Within PET-OMat-S (machine-learned potential), YScC (No. 10) (+2.4% strain applied along the [010] axis) (remark: without LO-TO splitting) is found to have a highest-frequency Γ mode without LO–TO splitting of 511 cm⁻¹.
Within DFT-PBEsol, wurtzite InP (No. 186) is found to have a longitudinal wave velocity of the polycrystalline aggregate of 4.785 km s⁻¹, a speed of sound (shear waves, polycrystal) of 2.588 km s⁻¹ and a Debye temperature from elastic constants of 292.6 K. When InP (F-43m) is measured, the longitudinal speed of sound is 5.13 km/s, the transverse speed of sound is 3.1 km/s and the Debye temperature is 425 K (quoted as acoustic-phonon Debye temperature, approximate).
Within PET-MAD-S 1.6 (machine-learned potential), W4Pt (No. 166) is found to have a VRH shear modulus G of 97.49 GPa, a Young's modulus (Voigt–Reuss–Hill average) of 262.1 GPa, an elastic stiffness c11 of 456.5 GPa, an elastic stiffness c12 of 240.6 GPa, an elastic stiffness c13 of 153.1 GPa and an elastic stiffness c33 of 518.4 GPa.
HgCd3S3Se (R3m) (on the lattice of HgZn3S3Se) was studied in PET-OMAD-S (machine-learned potential), where its lowest zone-center optical phonon frequency (negative if imaginary) equals -33.30 cm⁻¹.
Within r2SCAN+rVV10, SnGe8C (No. 160) is found to have an average volume per atom of 21.6 A^3/atom.
PrAuGe (No. 186) was studied in PBEsol+SOC, where its mean density of states in a window of roughly ±0.2 eV centred on E_F equals 2.352 states/eV per atom, its highest spin magnetic moment among all atomic sites equals 1.907 μ_B and its max. abs. orbital moment on a single atom equals 1.731 μ_B.
IrCoGe4 (No. 123) was studied in DFT-HSE06, where its average volume per atom equals 15.8 A^3/atom.
Al3Cu2 (No. 139) (P = 4 GPa) was studied in DFT-r2SCAN, where its mean density of states in a window of roughly ±0.2 eV centred on E_F equals 0.319 states/eV per atom.
ordered ScOI0.5Br0.5 (No. 12) was studied in r2SCAN+D3(BJ), where its density ρ equals 4.299 g/cc, its mean nearest-neighbour (NN) spacing equals 2.366 Å, its a equals 18.99 Å, its lattice parameter b equals 3.792 Å, its c-axis lattice parameter equals 7.115 Å and its cell angle beta (conventional cell) equals 97.52 deg.
Within DFT-r2SCAN, SrPdAl3 (No. 107) is found to have an out-of-plane (c-axis) ρλ product of 14.41 10⁻¹⁶ Ω m².
Within PET-MAD-S 1.6 (machine-learned potential), BaZnGa2Al (No. 119) (-2% strain applied along the [001] axis) is found to have an average volume per atom of 22.0 A^3/atom.
Si4GeC3 (P-43m) (+1.6% biaxial strain in the (001) plane) was studied in r2SCAN+D3(BJ), where its calculated E_g equals 0.00 eV.
Within optB88-vdW, Ti3Pt2CoAl3 (P-62m) is found to have a mean density of states in a window of roughly ±0.2 eV centred on E_F of 0.559 states/eV per atom.
Within BLYP, LiCuGa2Se4 (No. 121) is found to have a calculated E_g of 0.58 eV.
Within DFT-r2SCAN, CaGeO3 perovskite (No. 62) is found to have an a of 5.286 Å, a lattice parameter b of 7.448 Å, a c-axis lattice parameter of 5.261 Å, a density ρ of 5.154 g/cc, a mean nearest-neighbour (NN) spacing of 1.984 Å and a minimum first-shell coordination distance d_min of O of 1.897 Å. As measured, it has a = 5.269, b = 7.445, c = 5.261 Å (diffraction, on the paper's own axes) and a density of 5.17 g/cm³ (perovskite).
Within DFT-r2SCAN, Cd2Ta2O7 (Fd-3m) is found to have an average volume per atom of 12.7 A^3/atom. Measurements on it find a volume of 12.71 Å³/atom (diffraction).
Ti3Cu2 (I4/mmm) was studied in DFT-r2SCAN (remark: doubtful), where its phonon contribution to the basal-plane electrical resistivity at 300 K equals 123.2 uOhm cm, its c-axis electron-phonon resistivity at 300 K equals 243.7 uOhm cm, its electron-phonon mass enhancement parameter λ equals 3.551 and its electron MFP at 300 K equals 0.969 nm.
Within DFT-HSE06, YTaO4 (No. 36) is found to have an average volume per atom of 13.2 A^3/atom. Measurements on YTaO4 (P2/c) find a volume of 12.21 Å³/atom (diffraction).
Within r2SCAN0, ordered Sc2Se1.75S1.25 (No. 5) (remark: doubtful: it includes the strain energy of another functional's geometry) is found to have a mixing enthalpy with respect to Fddd Sc2S3 and Fddd Sc2Se3 of 8.469 meV per atom.
Within MACE-MPA-0 (machine-learned potential), CsK2AsO4 (I-42m) (at 10 GPa) is found to have an average volume per atom of 17.3 A^3/atom.
Within mBEEF, Ti3Ga (No. 223) is found to have an average volume per atom of 16.2 A^3/atom. As measured, Ti3Ga (P63/mmc) has a volume of 16.54 Å³/atom (diffraction).
bismuthinite (Bi2S3) (under uniaxial strain of -2.4% in the [001] direction, other dimensions fixed) was studied in rVV10 (remark: without LO-TO splitting), where its highest-frequency Γ mode without LO–TO splitting equals 281 cm⁻¹.
Within DFT-PBEsol, Rb2NaZrOF5 (I4mm) is found to have a formation energy of -3.12 eV atom⁻¹.
Within DFT-PBEsol, Ca2CoO3 (No. 71) is found to have a bulk modulus K of 131 GPa.
YHTeSe (Pm) was studied in r2SCAN+D3(BJ), where its calculated E_g (direct) equals 1.624 eV.
Within BLYP, ZrSn3S8 (R-3m) is found to have an average volume per atom of 26.9 A^3/atom.
WAlN2 (No. 156) was studied in PET-MAD-S 1.6 (machine-learned potential), where its bulk modulus K equals 244 GPa.
Within DFT-HSE06, HgZnCdSe3 (No. 9) (+1% strain applied along the [010] axis) is found to have an a of 7.307 Å, a lattice parameter b of 12.89 Å, a c-axis lattice parameter of 7.298 Å, a density ρ of 6.282 g/cc, a mean nearest-neighbour (NN) spacing of 2.539 Å and a minimum first-shell coordination distance d_min of Zn of 2.475 Å.
Ga2S2Te (I41md) (-3% uniaxial strain along [100]) was studied in DFT-r2SCAN, where its static dielectric constant ε_0 equals 8.5.
Within DFT-PBEsol, ZnPbHgSnS4 (No. 25) is found to have a formation energy of -0.36 eV atom⁻¹.
Na4BaP2 (R-3m) (on the lattice of Na4BaAs2) was studied in DD-RSH-CAM, where its calculated E_g (direct) equals 1.272 eV.
Within DFT-HSE06, FeScF6 (No. 148) (with the lattice vectors of FeAuF6) is found to have a lowest zone-center optical phonon frequency (negative if imaginary) of 69.02 cm⁻¹.